CdSnSBr2 (Cmcm) by HSE → calculated least direct gap 3.08 eV
CuCrO2 (I4_1/amd) by r²SCAN+U → calculated least direct gap 1.34 eV; vs measured: CuCrO2 (R-3m): smallest direct gap 3.24 eV (powder, 295 K, diffuse reflectance)
PdZrCl6 (C2/m) by HSE → calculated least direct gap 2.65 eV
LuSF (R-3m) by r²SCAN → calculated least direct gap 3.74 eV
RbTlO2 (R-3m) by HSE → calculated least direct gap 2.16 eV
BaZn(BO3)F (P-6) by HSE → calculated least direct gap 6.10 eV
BiOF (P2_13) by HSE → calculated least direct gap 4.42 eV; vs measured: BiOF (matlockite (PbFCl) type, P4/nmm): band gap 3.6 eV
Rb2AgPdCl5 (P4/mmm) by HSE → calculated least direct gap 2.59 eV, density 3.48 g/cm³, energy above competing phases 26 meV/atom
CoO2H (Pnnm) by r²SCAN+U → calculated least direct gap 2.49 eV
BaSbO3 (P-1) by HSE → calculated least direct gap 3.05 eV, calculated band gap with spin-orbit coupling 2.18 eV; vs measured: BaSbO3 (breathing-distorted cubic perovskite, Fm-3m): smallest direct gap 2.54 eV (powder, 300 K, diffuse reflectance spectroscopy)
ordered Ba0.5Sr0.5ThN2 (P-6m2) by HSE → calculated least direct gap 1.70 eV, calculated band gap with spin-orbit coupling 1.39 eV
NaZnP (P4/nmm) by r²SCAN → calculated least direct gap 1.21 eV
BaCa6O7 (Immm) by HSE → calculated least direct gap 3.81 eV, density 3.90 g/cm³, energy above competing phases 64 meV/atom
Cs3RhClF5 (Cm) by r²SCAN+rVV10 → calculated least direct gap 2.46 eV
Ge2(BO3)Br (P321) by HSE → calculated least direct gap 4.17 eV
LiVMo3O12 (P1) by HSE → calculated least direct gap 3.38 eV